Calculated properties

crystal & symmetry & functional & remark & top zone-centre optical mode [cm-1] & experiment \\
\hline
Y2O3 (yttrium oxide) & R-3c & DFT (PBEsol) & without LO-TO splitting & 578 & Y2O3 (Ia-3): highest zone-centre phonon = 592 cm⁻¹ (powder, Raman) \\
hcp lithium & P63/mmc & DFT (PBEsol) & without LO-TO splitting & 320 & - \\